compound  space group  system  theory  remark  result  experiment
rhombohedral tungsten disulphide  -  -  HSE06  -  calculated band gap 1.60 eV  optical gap 2.07 eV (3R)
ScSbO4  P2/c  -  PBEsol  -  energy of formation -2.40 eV/atom  -
ordered In0.25Al0.75As0.5Sb0.5  R3m  (0001)-plane biaxial strain: +3%, cell clamped out of plane  DD-r2SCANH  -  calculated band gap 1.01 eV  -
Ba4SbTe2I  I4/mmm  -  WC  -  calculated smallest direct gap 0.674 eV  -
hexagonal SnPt  -  biaxial ε∥ = +0.75%, (0001) plane  PBEsol  without LO-TO splitting  top optical phonon 192 cm-1  -
GaS  R3m  +1.5% biaxial strain in the (0001) plane  r2SCAN+D3(BJ)  -  energy relative to the unstrained cell 4.201 meV/atom; mean in-plane stress, positive in tension 2.159 GPa  -
OsNbSb  F-43m  -  HSE06  -  bulk modulus 209 GPa  -
Al4AgNi2Rh  P4/mmm  -  r²SCAN  -  phonon-limited resistivity at 300 K 12.4 μΩ cm  -
Ta4Mo  I4/m  -  r²SCAN  -  density of states within about 0.2 eV of the Fermi level 0.988 states/eV per atom; Drude plasma energy (mean over directions) 6.142 eV; Drude plasma energy (in the basal plane) 5.494 eV; Drude plasma energy (along c) 7.268 eV; resistivity times mean free path, ρλ (mean over directions) 6.720 10⁻¹⁶ Ω m²; resistivity times mean free path, ρλ (in the basal plane) 8.378 10⁻¹⁶ Ω m²  -
Zn3MnTe4  P-42m  biaxial ε∥ = +0.8%, (110) plane  HSE06  -  strain normal to the (110) plane -0.605 %  -
InSbTe2  P4/mmm  -  PBEsol  -  elastic constant C44 9.54 GPa; Poisson's ratio (Hill average) 0.345; longitudinal speed of sound in a polycrystal 3.345 km/s; transverse speed of sound in a polycrystal 1.627 km/s; elastic Debye temperature 175.2 K  -
Sc2Se3 (scandium(III) selenide)  P-3m1  -  PBEsol on HSE06 bands + spin-orbit coupling  -  electron mobility at 300 K (mean over directions) 49.59 cm²/(V s); electron mobility at 300 K (in the basal plane) 51.66 cm²/(V s); electron mobility at 300 K (along c) 45.43 cm²/(V s); hole mobility at 300 K (mean over directions) 31.41 cm²/(V s); hole mobility at 300 K (in the basal plane) 16.52 cm²/(V s); hole mobility at 300 K (along c) 61.18 cm²/(V s)  -
TaAs (tantalum arsenide)  I4_1md  +1.5% strain along [001], no Poisson relaxation  PBEsol  without LO-TO splitting  top optical phonon 252 cm-1  unstrained TaAs (non-centrosymmetric body-centred tetragonal, I41md): highest zone-centre phonon 260.9 cm⁻¹ (single crystal, 300 K, polarized Raman scattering)
Zr3Ti2Ag  P4/mmm  -  PBEsol  -  calculated band gap 0.00 eV  -
YFe2Ga2C  P4/mmm  +1.5% biaxial strain in the (001) plane  PBEsol  -  volume 13.5 Å³/atom  -
ordered In0.8Ga0.2As0.8P0.2  Imm2  -  HSE06  -  energy of formation -0.36 eV/atom  -
ordered Zn0.5Cd0.5Ga2O4  C2/m  [001], [010] shear strain component = +3.6%  r²SCAN  -  calculated band gap 1.57 eV  -
KMg4Sb3  R-3m  -  PBEsol  -  bulk modulus 29 GPa  -
PdAg2S2  Cmc2_1  -  r²SCAN  doubtful  hole mass (harmonic mean over directions) 0.865 m_e  -
Al4PtSi  P4/mmm  -  SCAN+rVV10  -  energy of formation -0.59 eV/atom  -
Mg2Ni3Si  R-3m  -  r2SCAN+rVV10  -  energy of formation -0.43 eV/atom  -
BaSi4O9  P-6c2  -  rigid-ion Morse (force field)  -  volume 12.9 Å³/atom  -
Ti3Rh  Cmcm  -  r²SCAN  -  calculated band gap 0.00 eV  -
Al4Mn  Im-3m  at the lattice parameters of MnGa4  TPSS  -  net moment 0.00 μB/atom  -